First-principles data

Q: What does PBE give for RhSi [P21/c, No. 14]?
A: The average volume per atom is 13.6 Å^3/atom.
In the lab, RhSi (P21/c) shows a volume of 13.04 Å³/atom (diffraction).

Q: What does PBEsol give for the (001) surface of rock-salt SnSe [Fm-3m] (6.0 Å film)?
A: The ionisation energy is 4.24 eV.
In the lab, SnSe (orthorhombic (GeS-type, Pnma)) shows an ionisation energy of 4.92 eV ((100) face, XPS secondary cut-off).

Task: estimate the PBE result for a neutral Li interstitial in NiO [R-3m] (28-atom cell).
Answer: maximum host-atom displacement Δr_max 0.282 angstrom

Q: What does PBE give for the (111) face of ceria (CeO2) (d_slab = 12.5 Å)?
A: The electron affinity (EA) is 4.49 eV.
Experimentally, CeO2 (Fm-3m) has an electron affinity of 4 eV (from conduction band minimum versus vacuum).

Q: What does optB88-vdW give for a neutral niobium monovacancy (site 2 of 2) in Nb2WVO8 [Cmm2, No. 35] (supercell size: 24 atoms) (remark: not the ground state)?
A: The density of electronic states g(E) within roughly 0.4 eV on either side of the Fermi level is 0.236 states/eV per atom, the near-EF spin polarization is 57.23 %, the M_tot per cell is 2.84 μ_B and the max. atomic spin moment ms is 1.375 μ_B.

Q: What does r2SCAN give for KVH3 [Pm-3m, No. 221]?
A: The max. atomic spin moment ms is 2.643 μ_B.

Q: What does PBEsol give for a neutral lattice vacancy in bcc Ta (pure-element reservoirs, 32-atom supercell)?
A: The formation energy E_f is 3.05 eV.
In the lab, Ta (bcc, Im-3m) shows a vacancy formation energy of 2.8 eV.

Task: estimate the PBEsol result for a substitutional phosphorus impurity at the sulfur site (8-fold site) in RbCu4S3 [P4/mmm, No. 123] (1 of 12 replaced).
Answer: density of electronic states g(E) within roughly 0.4 eV on either side of the Fermi level 0.410 states/eV per atom

Task: estimate the PBE+D3(BJ) result for TiBr3Cl [C2].
Answer: E_f -1.46 eV atom⁻¹

Q: What does PBEsol give for the (0001) surface of TaCo3 [R-3m] (16.4 Å film)?
A: The calculated bandgap energy is 0.00 eV.

Q: What does r2SCAN+D3(BJ) give for Sn2S2SeTe [Cm, No. 8]?
A: The calculated bandgap energy is 0.00 eV.

Q: What does PBE+D3(BJ) give for the In2GaN3(11-20) surface [P3m1, No. 156] (d_slab = 5.1 Å)?
A: The electron affinity (EA) is 4.49 eV.

Q: What does revPBE give for the GeSiN2O(010) surface [Cc, No. 9] (d_slab = 11.2 Å)?
A: The electron affinity (EA) is 3.89 eV.

Task: estimate the PBEsol result for the LaYO3(11-20) surface [P3m1, No. 156] (d_slab = 5.7 Å).
Answer: E_surf 1.27 J/m^2

Q: What does PBEsol give for Ga substituting for Mg in CaMgS2 [R-3m] (1 in 7)?
A: The lattice constant a is 3.835 angstrom, the unit cell dimension c is 18.75 angstrom, the mean distance between the dopant and its 6 nearest neighbours is 2.658 angstrom and the atomic volume change ΔΩ/Ω0 is 0.524 %.

Q: What does LDA give for SnPbGe2Bi4Te10 [P1, No. 1] (remark: doubtful: it includes the strain energy of another functional's geometry)?
A: The E_f is -0.14 eV atom⁻¹.

Task: estimate the PBEsol result for a substitutional vanadium impurity at the molybdenum site in Li2ZrMoO6 [R3, No. 146] (1 of 4 replaced).
Answer: lattice constant a 5.204 angstrom, unit cell dimension c 13.99 angstrom, mean distance between the dopant and its 6 nearest neighbours 1.900 angstrom and atomic volume change ΔΩ/Ω0 -1.536 %

Task: estimate the PBE result for a substitutional gold impurity at the tin site in Pb2SnSe3 [P-3m1, No. 164] (1 of 4 replaced).
Answer: lattice constant a 4.304 angstrom, unit cell dimension c 10.65 angstrom, mean distance between the dopant and its 6 nearest neighbours 2.921 angstrom and atomic volume change ΔΩ/Ω0 -2.986 %

Task: estimate the PBEsol result for the wurtzite CdSe(10-10) surface (d_slab = 18.7 Å).
Answer: calculated minimum direct energy gap 0.916 eV
In experiments on bulk CdSe (hexagonal, P63mc), the band gap is 1.7 eV.

Task: estimate the HSE06 result for the delafossite AgRhO2(11-20) surface [R-3m, No. 166] (d_slab = 6.2 Å).
Answer: electron affinity (EA) 4.08 eV

Q: What does PBE give for a (111)-oriented film of Sn (about 8 Å thick, with antimony in place of the outermost tin)?
A: The density of electronic states g(E) within roughly 0.2 eV on either side of the Fermi level is 0.574 states/eV per atom.

Task: estimate the PBE result for the B2 FeCo(110) surface (d_slab = 4.0 Å).
Answer: work function 4.69 eV

Task: estimate the rSCAN result for a nanosheet of AlN.
Answer: ionisation energy 5.62 eV

Task: estimate the MACE-MPA-0 (machine-learned potential) result for a substitutional platinum impurity at the iridium site in IrCo3Si4 [R3, No. 146] (1 of 4 replaced).
Answer: substitution energy E_sub 0.68 eV